Within DFT-r2SCAN, caesium iodide [P6_3/mmc] is found to have an atomic volume of 73.7 Å³ per atom. When CsI (Pm-3m) is measured, the volume is 47.62 Å³/atom (diffraction).
Within DFT-PBE, sodium bismuth disulfide [C2/c] (ISPIN = 1) is found to have a calculated smallest direct gap of 1.05 eV. When NaBiS2 (alloy, Fm-3m) is measured, the band gap is 1.4 eV (nanostructure, optical absorption).